DFT results

Ba2La2Cu2Se3S3 [Pm], +4.5% biaxial strain in the (001) plane
functional: HSE06
V/N: 29.6 Å^3/atom

Bi3InS6 [R3m], at 1.5 GPa
functional: LDA
V/N: 23.1 Å^3/atom

C6H10O6 [C2]
functional: SevenNet-l3i5+D3(BJ) (machine-learned potential)
remark: doubtful: it relaxed to a cell whose proportions differ from the given one's by over 8%
V/N: 8.6 Å^3/atom
experiment: volume = 9.23 Å³/atom (296 K, diffraction)

AuBr4Cl2CuRb2 [I4/mmm, #139], at 1 GPa
functional: SevenNet-l3i5 (machine-learned potential)
V/N: 29.8 Å^3/atom